compound  symmetry  system  method  remark  ω_max(Γ) [cm⁻¹]  expt.
InMoO4F  C2/m  at a pressure of 3 GPa  GGA-PBEsol  without LO-TO splitting  984  -
Zr3S2Se4  P3m1  lattice fixed to that of Ti3S2Se4  rVV10  without LO-TO splitting  350  -
KCs2P  Fm-3m  -  GGA-PBEsol  without LO-TO splitting  121  -
HfZrCoNi  Amm2  -  GGA-PBEsol  without LO-TO splitting  224  -
Co7Al  Fm-3m  -0.75% [001] uniaxial strain  MEAM (force field)  without LO-TO splitting  315  -
HfTa2WO10  P4mm  -  GGA-PBEsol  without LO-TO splitting  1015  -
Ti3VC3N  R3m  -  PET-OMat-S (machine-learned potential)  without LO-TO splitting  707  -
Ba3Au2Cd2As4  P-3m1  -  r²SCAN  without LO-TO splitting  169  -
GaB2NP2  P3m1  -  GGA-PBEsol  without LO-TO splitting  920  -
orthorhombic GeS  Pnma  +3% shear strain between [010] and [100]  r2SCAN+rVV10  without LO-TO splitting  338  -
CaAsN  P21/m  -  PET-OMAD-S (machine-learned potential)  without LO-TO splitting  746  -
TaW2B6  R-3m  -1.5% [11-20] uniaxial strain  HSE06  without LO-TO splitting  941  -
Sr2Mn4PbGe3  Amm2  -  GGA-PBEsol  without LO-TO splitting  281  -
Ti2Ag  I4/mmm  -0.5% [001] uniaxial strain  HSE06  without LO-TO splitting  311  -
Fr2CsBiH2F4  I4/mmm  -  r2SCAN+D3(BJ)  without LO-TO splitting  1292  -
MnNi7  Fm-3m  -  MEAM (force field)  without LO-TO splitting  328  -
CaLa2GeN  P4/mmm  lattice fixed to that of CaLa2SnN  HSE06  without LO-TO splitting  303  -
Cd3SnSe4  I-42m  +1% [100] uniaxial strain  MACE-MPA-0 (machine-learned potential)  without LO-TO splitting  152  -
Ta2GeSi3  P4/nmm  -  PET-OMAD-S (machine-learned potential)  without LO-TO splitting  328  -
Hf3NbC4  Cmmm  -  GGA-PBEsol  without LO-TO splitting  716  -
BN  Fmm2  applied [001]–[100] shear of +6.75%  GFN1-xTB (tight binding)  without LO-TO splitting  1294  unstrained BN (hexagonal, P63/mmc): highest zone-centre phonon 1370 cm⁻¹ (Lorentz oscillator parameters from literature infrared data)
YNbSe4  C2/c  +2% biaxial (010) strain at constant perpendicular cell length  r²SCAN  without LO-TO splitting  270  -
PbSnS2  R-3m  -  GGA-PBEsol  without LO-TO splitting  227  -
Au3PS4  I-42m  -  PET-OMAD-S (machine-learned potential)  without LO-TO splitting  427  -
ScTiP  P4/nmm  -  MACE-MPA-0 (machine-learned potential)  without LO-TO splitting  345  -
HfTiCu4In2  P4/mmm  -  PET-OMat-S (machine-learned potential)  without LO-TO splitting  218  -
H3F2  P1  at a pressure of 4.5 GPa  r2SCAN+D3(BJ)  without LO-TO splitting  4465  -
PbSi3CGe3  Amm2  -  GGA-PBEsol  without LO-TO splitting  637  -
Zn2GeTe4  I-42m  -0.75% [100] uniaxial strain  GGA-PBEsol  without LO-TO splitting  220  -
Ga4BAs5  I-4m2  -2% [100] uniaxial strain  HSE06  without LO-TO splitting  594  -
L12 Ni3Al  -  +1.2% (110) biaxial strain  GGA-PBEsol  without LO-TO splitting  341  -
AsSeCl  P3m1  +1.5% (0001) biaxial strain  PET-MAD-S 1.6+D3(BJ) (machine-learned potential)  without LO-TO splitting  271  -